How well do first-principles methods describe 12R-PbI2 (R-3m)?

### Volume
| source | value | notes |
|---|---|---|
| optB88-vdW | 42.98 Å³/atom | calculated |
| PBE+D3(BJ) | 41.64 Å³/atom | calculated |
| HSE06+D3 | 40.41 Å³/atom | calculated |
| rVV10 | 42.8 Å³/atom | calculated |
| rev-vdW-DF2 | 42.53 Å³/atom | calculated |
| MACE-MPA-0+D3(BJ) (machine-learned potential) | 42.44 Å³/atom | calculated |
| r2SCAN+rVV10 | 42.43 Å³/atom | calculated |
| expt. | 41.84 Å³/atom | diffraction |

### Lattice constant c
| source | value | notes |
|---|---|---|
| PBE+D3(BJ) | 41.92 Å | calculated |
| rVV10 | 41.95 Å | calculated |
| expt. | 41.874 Å | diffraction |

### Lattice constant a
| source | value | notes |
|---|---|---|
| PBE+D3(BJ) | 4.544 Å | calculated |
| rVV10 | 4.605 Å | calculated |
| expt. | 4.557 Å | diffraction |